DFT results

| compound | symmetry | system | theory | remark | atomic volume [Å³ per atom] | measured |
|---|---|---|---|---|---|---|
| In₃CdBa | I4̄m2 | - | GGA-PBEsol | - | 28.3 | - |
| ZrAuCsF₆ | C2 | - | BEEF-vdW | doubtful: it relaxed to a cell whose proportions differ from the given one's by over 8% | 23.3 | - |
| AgNa₂PO₄ | I4̄2m | - | PET-MAD-S 1.6 (machine-learned potential) | - | 13.6 | - |
| Cd4MgSeTe4 | R3m | - | r²SCAN | - | 33.6 | - |
| BaGe₂ | P3̄m1 | - | HSE | - | 27.8 | BaGe2 (I41/amd): volume 27.76 Å³/atom (diffraction) |
| OsTaP | P6̄2m | - | PET-MAD-S 1.6 (machine-learned potential) | - | 14.4 | - |
| MgMn3AuSn | R3m | - | SevenNet-0 (machine-learned potential) | not the ground state; doubtful: it relaxed to a cell whose proportions differ from the given one's by over 8% | 17.8 | - |
| Ag₄LiH₅ | I4/m | - | HSE | - | 11.1 | - |
| MgNaAt₃ | P6₃/mmc | at p = 3 GPa | GGA-PBEsol | - | 35.0 | - |
| FeCuI₄ | I4̄ | - | r²SCAN | not the ground state | 37.3 | - |
| PtSnHfSe₆ | R3 | (0001) in-plane biaxial strain of +2.4% | rVV10 | - | 25.8 | - |
| ordered K₀.₇₅Rb₀.₂₅F₂ | Immm | - | HSE | - | 17.9 | - |
| BeZnTe2 | R3m | +2.4% biaxial strain in the (0001) plane | MACE-MPA-0 (machine-learned potential) | - | 27.2 | - |
| SrLiP | P6̄m2 | (112̄0) in-plane biaxial strain of +1.2% | DFT-LDA | - | 21.5 | - |
| SnMgO₂ | I4mm | (100) in-plane biaxial strain of +0.5% | PET-OMat-S+D3(BJ) (machine-learned potential) | - | 17.1 | - |
| ordered TaW₀.₅Mo₀.₅C₂ | Amm2 | - | BEEF-vdW | - | 11.1 | - |
| ordered LaCuAl₂.₅Ga₀.₅ | Amm2 | - | GGA-PBEsol | - | 19.0 | - |
| Ni2P | Fm-3m | - | DFT-LDA | - | 11.3 | Ni2P (P-62m): volume 11.17 Å³/atom (diffraction) |
| BaNaAs | F4̄3m | - | MS2 | - | 34.6 | - |
| CsSbTe₂ | R3m | - | HSE | - | 39.4 | - |
| ordered MgHf₀.₅Ti₀.₅N₂ | P2/m | - | GGA-PBEsol | - | 10.4 | - |
| Al₄CdAs₄Te | R3m | - | GGA-PBEsol | - | 24.7 | - |
| Sn₂HfS₄Se₂ | Cm | - | PET-OMAD-S+D3(BJ) (machine-learned potential) | - | 21.9 | - |
| In₂Au₂MgBa | P3̄m1 | - | HSE | - | 26.2 | - |